First-principles data

[PBEsol] LiNbO3-type TaLiO3, sheared by +2.25% between the [0001] and [11-20] axes: strain-induced change in total energy = 1.604 meV per atom, tangential stress = 2.178 GPa
[r2SCAN] CaP2S4 (I4/m): electronic density of states near the Fermi level (within about 0.2 eV) = 0.206 states/eV per atom
[r2SCAN] cubic Al4Co8Nb3Hf (Pm-3m, No. 221): electronic density of states near the Fermi level (within about 0.4 eV) = 0.305 states/eV per atom, spin polarization P close to the Fermi level = 91.39 %, highest spin magnetic moment among all atomic sites = 1.068 Bohr magnetons
[Stillinger-Weber (force field)] Cd2Hg3Te5 (R3m): lowest zone-center optical phonon frequency (negative if imaginary) = 23.64 cm⁻¹
[mBEEF] tetragonal AlRh6Zr (P4/mmm, No. 123), under biaxial strain of +1% in the (001) plane: electronic density of states near the Fermi level (within about 0.2 eV) = 0.701 states/eV per atom
[MEAM (force field)] orthorhombic Fe5Cr3 (Cmmm, No. 65), (001) biaxial strain, ε∥ = +2%, ε⊥ = 0: strain-induced change in total energy = 10.41 meV per atom, mean in-plane stress (negative in compression) = 6.666 GPa
[PET-OMat-S (machine-learned potential)] tetragonal IrRuSc4 (I422, No. 97), at a pressure of 4 GPa: polycrystalline shear modulus in the Voigt-Reuss-Hill approximation = 29.05 GPa, Hill Young's modulus EH = 80.21 GPa, C11 = 158.4 GPa, C12 = 106.8 GPa, C13 = 68.89 GPa, C33 = 202.1 GPa
[r²SCAN+D4] C6H3Cl2NO2 (P21/m) (remark: doubtful): reciprocal of the direction-averaged inverse hole effective mass = 4.596 m0
[PBEsol] tetragonal AlMg4Ca5 (P4/mmm, No. 123): enthalpy of formation = -0.11 eV per atom
[WC] monoclinic PbBa4SeI2 (P2/m, No. 10), under biaxial strain of -3% in the (001) plane: V/N = 40.1 Å3/atom
[PET-OMat-S (machine-learned potential)] K3SeF (Pm-3m): V/N = 27.7 Å3/atom
[r2SCAN] monoclinic PbCo (C2/m, No. 12): average distance from the Pb site to its 6 nearest neighbors = 2.678 Å
[PBEsol] hexagonal NiZrMg (P-62m, No. 189): ρ_calc = 5.723 g/cm³, nearest-neighbor distance averaged over all atoms = 2.628 Å, cell parameter a = 7.118 Å, c-axis length = 3.456 Å, mean radius of the first coordination shell around the nickel site = 2.679 Å
[LDA] monoclinic W6Si3C2N (P2, No. 3), under biaxial strain of +0.5% in the (001) plane: electronic density of states near the Fermi level (within about 0.4 eV) = 0.480 states/eV per atom
[PBEsol] cubic Co4RuNb (F-43m, No. 216): vL (polycrystal) = 6.194 km/s, shear sound speed (polycrystalline) = 3.290 km/s, elastic-constant Debye temperature TD = 479.8 K
[SevenNet-0 (machine-learned potential)] tetragonal Ag2RuFeO8 (I-4, No. 82): V/N = 12.4 Å3/atom
[evGW@r²SCAN] cubic ZrBa6O8 (Fm-3m, No. 225): calculated E_gap = 4.27 eV
[r2SCAN] Lu2HfN2S2 (I4/mmm) (remark: doubtful: it includes the strain energy of another functional's geometry): enthalpy of formation = -1.93 eV per atom
[MACE-MPA-0 (machine-learned potential)] monoclinic Al2Hf2C3 (C2/m, No. 12): V/N = 12.7 Å3/atom
[optB86b-vdW] monoclinic V2ZnO6 (C2, No. 5) (remark: doubtful: the cell's symmetry or starting geometry may have kept it from a lower structure): calculated E_gap = 2.50 eV; vs expt.: optical gap = 2.09 eV (from a Tauc plot for an indirect gap, at an unstated temperature, by diffuse reflectance, on a powder)
[SevenNet-l3i5 (machine-learned potential)] monoclinic Al3Ag7 (C2/m, No. 12), sheared by +0.75% between the [001] and [010] axes: strain-induced change in total energy = 0.052 meV per atom, tangential stress = 0.128 GPa
[r2SCAN] cubic LuAgRb2F6 (Fm-3m, No. 225): R(589 nm) = 4.235 %, refractive index n (λ = 589 nm) = 1.518, k at 589 nm = 0.000, refractive index n (λ = 193 nm) = 1.653, k at 193 nm = 0.075
[WC] tetragonal Pt2Hf (I4/mmm, No. 139): enthalpy of formation = -1.05 eV per atom
[MS-B86bl] hexagonal Bi2InAu2 (P63/mmc, No. 194): electronic density of states near the Fermi level (within about 0.2 eV) = 0.338 states/eV per atom
[PBEsol] tetragonal FeRuSc2O6 (P4/mmm, No. 123): calculated E_gap = 0.00 eV
[PBEsol] orthorhombic Cu2SrSiTe4 (I222, No. 23) (remark: doubtful: it relaxed to a cell whose proportions differ from the given one's by over 8%; without LO-TO splitting): maximum zone-center phonon frequency (no LO-TO splitting) = 342 cm⁻¹
[PBEsol] tetragonal W5Nb4 (I4/mmm, No. 139), under uniaxial strain of +3.6% in the [110] direction, other dimensions fixed: electronic density of states near the Fermi level (within about 0.2 eV) = 0.593 states/eV per atom, strain-induced change in total energy = 22.70 meV per atom, stress along the uniaxial loading direction (positive for tension) = 11.76 GPa
[MS-B86bl] trigonal Sn3Si4C5 (P3m1, No. 156): electronic density of states near the Fermi level (within about 0.4 eV) = 0.180 states/eV per atom
[GW (G₀W₀@HSE06)] monoclinic InGeS3 (C2/m, No. 12), at a pressure of 0.5 GPa: calculated E_gap = 2.04 eV
[r2SCAN] ScMnNS (P4/mmm): calculated E_gap = 0.00 eV
[HISS+SOC] monoclinic InSiGe2C3N (Pm, No. 6): vL (polycrystal) = 8.244 km/s, shear sound speed (polycrystalline) = 4.985 km/s, elastic-constant Debye temperature TD = 717.0 K
[DD-r²SCANH] cubic AlAg2NaF6 (Fm-3m, No. 225): calculated direct band gap = 7.144 eV